When Y,F-codoped polar orthorhombic HfO2 (Pca2₁) with Y on 12.5% of cation sites and F on 6.25% of anion sites (0 GPa, Hf28Y4O60F4 quasirandom supercell, single configuration) is calculated with r2SCAN (remark: not checked against measurements), the lattice parameter a is 5.274 Å, the lattice parameter b is 5.076 Å and the lattice constant c is 5.116 Å.

When wurtzite AlN co-doped with Ca (16.7% of cation sites) and Hf (16.7% of cation sites) (film orientation (0001), 0% biaxial strain, Al32Ca8Hf8N48 simulation cell, one quasi-random structure) is calculated with r²SCAN+rVV10 (remark: not checked against measurements), the lattice parameter a is 3.298 Å and the lattice constant c is 5.140 Å.

We ran r²SCAN+rVV10 on anatase TiO2 co-doped with 1 Y substituting for Ti and 1 interstitial H per 16 formula units (most favorable arrangement found, cell and ions relaxed, space group Pm, axes referred to ideal anatase, a ≤ b) (remark: not checked against measurements) and found that its lattice parameter a is 3.795 Å, its b is 3.800 Å, its lattice parameter c is 9.721 Å, its V_cell/Z is 35.04 Å^3 and its maximum deviation from 90° of the angles between lattice vectors is 0.4 degrees.

When layered h-Al0.75Sc0.25N (constrained flat) with 12.5 cat.% Ca and charge-compensating nitrogen vacancies (4.17% of N sites) (0 GPa, Al30Sc12Ca6N46 quasirandom supercell, single configuration) is calculated with r²SCAN+rVV10 (remark: not checked against measurements; an electronic state is unsure), the lattice parameter a is 3.486 Å and the lattice constant c is 4.324 Å.

When TiN (Fm-3m) is measured, a = 4.244 Å. When titanium nitride (TiN) is calculated with r2SCAN, the lattice parameter a is 4.232 Å.

We ran PBEsol on B1-phase AlN with Zn occupying 25% and V occupying 12.5% of cation sites (0 GPa, Al30Zn12V6N48 quasirandom supercell, single configuration) (remark: not checked against measurements) and found that its lattice parameter a is 4.131 Å.

Experimentally, Zr3Al (Pm-3m) has a = 4.372 Å (Cu3Au type). When Zr3Al (Pm-3m) is calculated with r2SCAN, the lattice parameter a is 4.377 Å.

We ran LDA on ZB Zn0.67Mg0.33O containing tin dopants on 2.08% of cation sites and compensating cation vacancies at a site fraction of 2.08% (0 GPa, Zn30Mg16SnO48 quasirandom supercell, single configuration) (remark: not checked against measurements) and found that its lattice parameter a is 4.510 Å.

We ran RPBE on AlTiAu2 (Fm-3m, no. 225) (remark: the lattice has imaginary phonons at 295 K in one or more functionals) and found that its lattice parameter a is 6.5081 Å.

When the layered Ruddlesden-Popper perovskite Ca4Zr3O10 (unstressed P21/c phase, ideal Ruddlesden-Popper setting with a ≤ b) is calculated with PBEsol (remark: the Ruddlesden-Popper cell can't hold tilts that may lower it), the lattice parameter a is 4.016 Å, the b is 4.016 Å, the lattice parameter c is 27.800 Å and the V_cell/Z is 224.06 Å^3.

When rutile-type TiO2 with 2 substitutional Al on the Ti sublattice and 1 vacancy on the O sublattice per 16-formula-unit cell (lowest-energy configuration found, (110) film under 0% biaxial strain, space group Cm, ideal rutile axes with a ≤ b) is calculated with PBEsol (remark: not checked against measurements; for one orientation of the dopants), the lattice parameter a is 4.580 Å, the b is 4.580 Å, the lattice parameter c is 2.933 Å, the V_cell/Z is 30.76 Å^3 and the maximum deviation from 90° of the angles between lattice vectors is 1.1 degrees.

We ran LDA on a TiO2/SiO2 superlattice (anatase structure, (001) orientation) (repeat unit of 1 then 1 cation planes, zero applied stress, space group I-4m2, ideal anatase parent-cell axes, a ≤ b) (remark: not checked against measurements) and found that its lattice parameter a is 3.568 Å, its b is 3.568 Å, its lattice parameter c is 9.267 Å and its V_cell/Z is 29.49 Å^3.

We ran HSE06 on Zn0.67Mg0.33O (wurtzite, [V_O] = 6.25% of O sites, uncompensated) (0 GPa, Zn32Mg16O45 quasirandom supercell, single configuration) (remark: not checked against measurements) and found that its lattice parameter a is 3.230 Å and its lattice constant c is 5.133 Å.

As measured, GaN (P63mc) has a = 3.189, c = 5.186 Å (wurtzite, 298 K). We ran HSE06 (as a correction to r²SCAN forces) on gallium nitride (GaN) and found that its lattice parameter a is 3.184 Å and its lattice parameter c is 5.180 Å.

We ran r2SCAN on GaN (wurtzite), Lu content 33.3% of cation sites (0 GPa, Ga32Lu16N48 quasirandom supercell, single configuration) (remark: not checked against measurements) and found that its lattice parameter a is 3.365 Å and its lattice constant c is 5.280 Å.

We ran r²SCAN+rVV10 on rutile TiO2 codoped with 2 La_Ti and 2 F_O per 8 f.u. (lowest-energy config. found, stress = 0, SG P1, ideal rutile axes, a ≤ b) (remark: not checked against measurements; the rutile cell is partly reconstructed) and found that its lattice parameter a is 5.163 Å, its b is 5.184 Å, its lattice parameter c is 2.995 Å, its V_cell/Z is 38.93 Å^3 and its maximum deviation from 90° of the angles between lattice vectors is 13.4 degrees.

When rutile-type TiO2 with 2 substitutional Al on the Ti sublattice and 1 vacancy on the O sublattice per 8-formula-unit cell (lowest arrangement found, (101) film at 0% biaxial strain, space group Cm, the ideal rutile cell's axes) is calculated with r²SCAN+rVV10 (remark: not checked against measurements), the lattice parameter a is 4.534 Å, the b is 4.534 Å, the lattice parameter c is 2.954 Å, the V_cell/Z is 30.35 Å^3 and the maximum deviation from 90° of the angles between lattice vectors is 1.7 degrees.

When zinc blende AlN with Mg on 25% of the cation sites and Mo on 8.33% of the cation sites (stress-free, one quasi-random Al32Mg12Mo4N48 cell) is calculated with LDA (remark: not checked against measurements), the lattice parameter a is 4.450 Å.

When GaN (wurtzite), Lu content 50% of cation sites (0 GPa, Ga24Lu24N48 quasirandom supercell, single configuration) is calculated with PBEsol (remark: not checked against measurements), the lattice parameter a is 3.469 Å and the lattice constant c is 5.219 Å.

We ran LDA on Be-doped rock-salt MgO (2 Be replacing Mg in 16 formula units) ((001) layer, ε_biaxial = -2%, one quasi-random configuration, SG P1, pseudocubic setting with a ≤ b) (remark: not checked against measurements) and found that its lattice parameter a is 4.053 Å, its b is 4.061 Å, its lattice parameter c is 4.188 Å, its V_cell/Z is 17.23 Å^3 and its maximum deviation from 90° of the angles between lattice vectors is 0.5 degrees.

We ran LDA on sphalerite-structure GaN:(Zn,Ta) with 16.7 at.% Zn and 8.33 at.% Ta relative to all cations (0 GPa, Ga36Zn8Ta4N48 quasirandom supercell, single configuration) (remark: not checked against measurements) and found that its lattice parameter a is 4.500 Å.

Experiment gives Ni2MgP (Pnma) a = 6.477, b = 6.364, c = 5.001 Å (Guinier X-ray powder diffraction, on the paper's own axes). When Ni2MgP (Pnma, no. 62) (cell edges a, b, c in order of decreasing length) is calculated with r2SCAN, the lattice parameter a is 6.405 Å, the b is 6.294 Å and the lattice parameter c is 4.978 Å.

In the lab, BiPd (P63/mmc) shows a = 4.23, c = 5.69 Å (diffraction). When BiPd (P63/mmc, no. 194) is calculated with r2SCAN, the lattice parameter a is 4.2661 Å and the lattice parameter c is 5.7438 Å.

We ran r2SCAN on Lu5Sn3 (P63/mcm) and found that its lattice parameter a is 8.716 Å and its lattice parameter c is 6.359 Å.